Calculations on copper(II) telluride in R-3m with r2SCAN+rVV10 yield a net spin moment of 0.00 Bohr magnetons per atom.

In the lab, Fe3Ge (Pm-3m) shows a net moment of 1.65 μB/atom (by magnetisation measurements). Calculations on L12 Fe3Ge with DFT-PBE yield a net spin moment of 1.60 Bohr magnetons per atom.

Calculations on delafossite LaCuO2 in R-3m with DFT-r2SCAN yield a net spin moment of 0.00 Bohr magnetons per atom.

Calculations on W2O3(BO3)2 in Pba2 with DFT-r2SCAN yield a net spin moment of 0.00 Bohr magnetons per atom.

With DFT-r2SCAN, we obtain for LiCu2 in P-62m a net spin moment of 0.00 Bohr magnetons per atom.

With DFT-r2SCAN, we obtain for ThCu2Bi2 in P-3m1 a net spin moment of 0.00 Bohr magnetons per atom.

With DFT-r2SCAN, we obtain for Hg4HfCl6 in C2/m a net spin moment of 0.00 Bohr magnetons per atom.

With DFT-HSE06, we obtain for KPO3 in R3m a net spin moment of 0.00 Bohr magnetons per atom.

With DFT-r2SCAN, we obtain for zinc diarsenide in I4122 a net spin moment of 0.00 Bohr magnetons per atom.

With DFT-PBEsol, we obtain for Ti5N4S in R-3m a net spin moment of 0.00 Bohr magnetons per atom.

With DFT-r2SCAN, we obtain for Sr3Au2O6 in Pmmm a net spin moment of 0.00 Bohr magnetons per atom.

With DFT-r2SCAN, we obtain for BaLa2PdO5 in P4/mbm a net spin moment of 0.00 Bohr magnetons per atom.

Calculations on BaLuBiS4 in Pnma with DFT-PBEsol yield a net spin moment of 0.00 Bohr magnetons per atom.

With DFT-r2SCAN, we obtain for ZnGa2P4 in P21 a net spin moment of 0.00 Bohr magnetons per atom.

Calculations on AuIr2S4 in P2/m with DFT-r2SCAN yield a net spin moment of 0.00 Bohr magnetons per atom.

Calculations on YScIr2 in Fm-3m with DFT-r2SCAN yield a net spin moment of 0.00 Bohr magnetons per atom.

Calculations on YNb6Sn6 in P6/mmm with DFT-r2SCAN yield a net spin moment of 0.00 Bohr magnetons per atom.

With DFT-HSE06, we obtain for NaBaP in P-62m a net spin moment of 0.00 Bohr magnetons per atom.

Calculations on HfCuGeP in P4/nmm with DFT-r2SCAN yield a net spin moment of 0.00 Bohr magnetons per atom.

With DFT-r2SCAN, we obtain for tetragonal lithium amide a net spin moment of 0.00 Bohr magnetons per atom.

Calculations on Hg2SiTe4 in I-4 with DFT-HSE06 yield a net spin moment of 0.00 Bohr magnetons per atom.

Calculations on MoO3·H2O in P1 with r2SCAN+rVV10 yield a net spin moment of 0.00 Bohr magnetons per atom.

Calculations on Lu3Ni3Pb2 in Cmcm with r2SCAN+rVV10 yield a net spin moment of 0.00 Bohr magnetons per atom.

Calculations on LiBaCl3 in Imma with DFT-r2SCAN yield a net spin moment of 0.00 Bohr magnetons per atom.

Calculations on V2OsSi in Ama2 with DFT-r2SCAN yield a net spin moment of 0.00 Bohr magnetons per atom.

With DFT-r2SCAN, we obtain for manganese(III) oxyhydroxide in Cm a net spin moment of 0.00 Bohr magnetons per atom.

Calculations on KCaPt2P2 in P-6m2 with DFT-PBE yield a net spin moment of 0.00 Bohr magnetons per atom.

With r2SCAN+rVV10, we obtain for CsHfIO6 in P2/c a net spin moment of 0.00 Bohr magnetons per atom.

With DFT-r2SCAN, we obtain for Hg6(PF6)Te4F3 in R-3 a net spin moment of 0.00 Bohr magnetons per atom.

Calculations on Li2HgBr4 in Pmn21 with DFT-PBEsol yield a net spin moment of 0.00 Bohr magnetons per atom.

Calculations on B1 silver(I) bromide with HSE06+D3 yield a net spin moment of 0.00 Bohr magnetons per atom.

With DFT-r2SCAN, we obtain for Ti3VSn2N2 in P3m1 a net spin moment of 0.00 Bohr magnetons per atom.